Simulation summary

We ran HSE06@PBE on a 2D sheet of BiSbS₃ (+0.75% uniaxial strain in its plane, at right angles to a shortest lattice vector) and found that its theoretical band gap Eg is 1.3 eV.
When ZrTaSi₂ [No. 123] is calculated with DFT-PBEsol, the theoretical band gap Eg is 0.0 eV.
When YScO₃ [No. 167] (at 6 GPa) is calculated with DFT-r2SCAN, the theoretical band gap Eg is 4.4 eV. Experiment gives YScO3 (amorphous) a band gap of 6.0 eV (film).
When GeSi3C6 [Cm] (+2% biaxial strain in the (001) plane, other dimensions held) is calculated with GFN1-xTB (tight binding) (remark: doubtful: it relaxed to a cell whose proportions differ from the given one's by over 8%), the theoretical band gap Eg is 0.0 eV.
We ran RPBE on In₂GaNAs₂ [No. 156] and found that its theoretical band gap Eg is 0.0 eV.
When MgZnO₂ [No. 156] is calculated with GW (G0W0@PBE), the theoretical band gap Eg is 3.1 eV. In the lab, Mg0.5Zn0.5O (alloy) shows a band gap of 4.5 eV (film).
We ran GW (G0W0@PBE) on Ga2InP3 [P3m1] (-1.5% biaxial strain in the (0001) plane) and found that its theoretical band gap Eg is 1.7 eV.
When MoSeTe [No. 164] is calculated with DFT-r2SCAN, the theoretical band gap Eg is 0.4 eV.
When rock-salt CdS is calculated with GW (G0W0@PBE), the theoretical band gap Eg is 0.9 eV. Measurements on CdS (P63mc) find a band gap of 2.4 eV (bulk).
We ran GW (G0W0@PBE) on rock-salt RbH [No. 225] (+0.75% biaxial strain in the (001) plane) and found that its theoretical band gap Eg is 5.1 eV. In the lab, unstrained RbH (Fm-3m) shows a band gap of 4.91 eV (powder, optical transmission).
When YNbSe2Te2 [P-6m2] (at 6 GPa) is calculated with optB88-vdW, the theoretical band gap Eg is 0.0 eV.
When V₃Co [No. 223] (+1.6% biaxial strain in the (001) plane) is calculated with DFT-PBE, the theoretical band gap Eg is 0.0 eV.
We ran HSE03 on GeC [No. 156] and found that its theoretical band gap Eg is 2.5 eV.
When AlGaS2Te [Imm2] is calculated with DFT-r2SCAN, the theoretical band gap Eg is 2.4 eV.
We ran GW (G0W0@PBE) on In₄P₃As [No. 38] and found that its theoretical band gap Eg is 0.8 eV.
When δ-GaSe [P63mc] (-2.4% biaxial strain in the (0001) plane) is calculated with HSE06@PBE, the theoretical band gap Eg is 1.9 eV. Experimentally, GaSe (P63mc) has a band gap of 3.5 eV (film, 1 layer, 77 K, scanning tunnelling spectroscopy).
We ran DFT-PBEsol on PtNiAs [No. 129] and found that its theoretical band gap Eg is 0.0 eV.
We ran HSE06@PBE on Al₄P₃As [No. 115] (+2.25% biaxial strain in the (001) plane, other dimensions held) and found that its theoretical band gap Eg is 2.2 eV.
When Na2SeO3 [P321] (+0.75% biaxial strain in the (0001) plane) is calculated with HSE06@PBE, the theoretical band gap Eg is 5.4 eV.
We ran DFT (LDA) on TiWIrCu [No. 99] and found that its theoretical band gap Eg is 0.0 eV.
When Al₂PAs [No. 160] (-1% uniaxial strain along [1-100]) is calculated with DFT-PBE, the theoretical band gap Eg is 1.3 eV.
When InGa2SbBi2 [P3m1] (+1.5% biaxial strain in the (0001) plane, other dimensions held) is calculated with DFT-PBEsol, the theoretical band gap Eg is 0.0 eV.
When HfSiP2I2 [Pm] (at 0.5 GPa) is calculated with rev-vdW-DF2, the theoretical band gap Eg is 0.0 eV.
We ran DFT-PBEsol on Pt₆PbSb [No. 123] (+1.5% uniaxial strain along [110]) and found that its theoretical band gap Eg is 0.0 eV.
When Hf₂ZrS₆ [No. 164] (-2.25% biaxial strain in the (0001) plane) is calculated with HSE06@PBE, the theoretical band gap Eg is 1.5 eV.
We ran DFT-HSE06 on Ba₂TiZrO₆ [No. 123] and found that its theoretical band gap Eg is 3.7 eV. Experimentally, Ba2TiZrO6 (alloy, Pm-3m) has a band gap of 3.3 eV (diffuse reflectance).
We ran DFT-HSE06 on AuAlO₂ [No. 107] (at 8 GPa) and found that its theoretical band gap Eg is 0.0 eV.
When Sc₆InN₇ [No. 166] is calculated with optB88-vdW, the theoretical band gap Eg is 0.3 eV.
We ran DFT-PBEsol on a 2D sheet of Sb₄Ga₂Se₆Te₃ and found that its theoretical band gap Eg is 0.3 eV.
We ran DFT-PBE on Au₂In [No. 194] (at 2.5 GPa) and found that its theoretical band gap Eg is 0.0 eV.
We ran BLYP on m-HfO₂ and found that its theoretical band gap Eg is 4.0 eV. In the lab, it shows a band gap of 5.8 eV (monoclinic).
When InGaSb₂ [No. 8] is calculated with DFT-PBE, the theoretical band gap Eg is 0.0 eV. Measurements on Ga0.5In0.5Sb (alloy, F-43m) find a band gap of 0.43 eV.